Computed values

At the WC level, Nb3Ru4Ir (I4/mmm) shows a density of states within about 0.2 eV of the Fermi level of 1.055 states/eV per atom. According to PET-OMAD-S (machine-learned potential), CaAuP (P63/mmc) has a formation energy of -0.93 eV per atom. According to r2SCAN+SOC, ordered InSb0.75As0.25 (P3m1) has a formation energy of -0.26 eV per atom. According to DFT-PBEsol, BaYBS4 (C2/m) has a lowest optical phonon at the zone centre (negative if imaginary) of -37.54 cm⁻¹, a mean electronic relative permittivity of 6.104 and a long-wavelength refractive index (mean over directions) of 2.471. At the DFT-PBEsol level, InAlBP3 (Cm) shows an electron effective mass of 0.34 electron masses. At the r2SCAN+rVV10 level, CsClF6 (R-3m) (uniaxial [11-20] strain of -2%) shows an energy relative to the unstrained cell of 0.318 meV/atom and a uniaxial stress, positive in tension of -0.327 GPa. According to DFT-HSE06, CoRu3 (P4/mmm) has a theoretical band gap of 0.00 eV. According to r2SCAN+SOC, ordered W0.5Mo0.5Si1.75Ge0.25 (I4mm) has a volume of 13.6 Å³ per atom. At the DFT-HSE06 level, CsKLi2ZrS4 (P2) shows a theoretical smallest direct gap of 4.100 eV and a hole mass (harmonic mean over directions) of 1.313 m_e. According to DFT-PBEsol, chalcopyrite ZnSnAs2 has a volume of 25.0 Å³ per atom. In experiments on it, the volume is 25.04 Å³/atom (diffraction). At the r2SCAN+SOC level, CdSnSiO5 (C2/c) (uniaxial [001] strain of -0.8%) shows a theoretical band gap of 3.11 eV. At the DFT-r2SCAN level, In2AlNAs2 (P3m1) shows a formation energy of -0.20 eV per atom.